Computed values

Calculations on RbAu4Tl6 (P-6m2) with vdW-DF (remark: doubtful: it includes the strain energy of another functional's geometry) yield a formation energy of -0.06 eV/atom.
Calculations on MnFeNiO<sub>4</sub> (No. 74) (uniaxial strain ε = +0.8% along [100]) with MACE-MPA-0 (machine-learned potential) yield an E<sub>strain</sub> of 0.358 meV per atom and a uniaxial stress (tension positive) of 1.299 GPa.
Calculations on Sn<sub>4</sub>S<sub>5</sub>Se<sub>3</sub> (No. 156) (ε<sub>biax</sub> = -0.5% in the (0001) plane) with PBE+D3(BJ) yield a strain component in the direction normal to (0001) of 0.403 %.
Calculations on SrPbSnTiO6 (I-4) with DFT-LDA yield a unit-cell parameter a of 5.538 Å, a cell length c of 7.971 Å, a mass density of 7.572 g/cc, a mean nearest-neighbour (NN) spacing of 2.078 Å, a smallest first-neighbour distance of oxygen of 1.940 Å and a longest O–neighbour distance in the first coordination sphere of 2.037 Å.
With DFT (PBEsol), we obtain for InAl<sub>3</sub>As<sub>3</sub>Sb (No. 46) (cell parameters taken from GaAl<sub>3</sub>As<sub>3</sub>Sb) a directionally averaged hole effective mass (harmonic mean) of 0.249 m0.
Calculations on rhombohedral BaTiO3 (R3m) (-1.6% uniaxial strain along [0001]) with r²SCANh yield a calculated minimum direct band gap of 3.684 eV. When unstrained BaTiO3 (tetragonal, P4mm) is measured, the smallest direct gap is 3.05 eV (single crystal, 298 K, from k^2 extrapolation, optical absorption edge).
With r2SCAN meta-GGA, we obtain for alpha-ZrSi a unit-cell parameter a of 7.007 Å, a b-axis lattice constant of 3.794 Å, a cell length c of 5.314 Å, a mass density of 5.609 g/cc, a mean nearest-neighbour (NN) spacing of 2.601 Å and a minimum distance from Zr to any other atom of 2.739 Å. As measured, it has a = 6.993, b = 3.784, c = 5.3 Å (powder, Debye-Scherrer XRD, on the paper's own axes) and a density of 5.56 g/cm³ (B27 orthorhombic).
With DFT (PBE), we obtain for a two-dimensional crystal of PbO (uniaxial ΔL/L<sub>0</sub> = -2.4% along the in-plane direction orthogonal to a shortest lattice vector) an electron affinity χ of 2.04 eV.
Calculations on GeY<sub>3</sub>SbS<sub>7</sub> (No. 156) with rVV10 yield an atomic volume of 24.9 Å³/atom.
Calculations on CaPbHf<sub>2</sub>O<sub>6</sub> (No. 38) with DFT (PBEsol) yield a directionally averaged hole effective mass (harmonic mean) of 0.607 m0 and a total energy with respect to the P4/mmm structure of -54.88 meV per atom.
Calculations on CuBiAsCl (No. 156) with HSEsol yield a calculated minimum direct band gap of 1.457 eV.
With SevenNet-0 (machine-learned potential), we obtain for Hg5Se2Te3 (Cm) a min. optical phonon freq. at Γ (imag. as negative) of 14.74 cm⁻¹.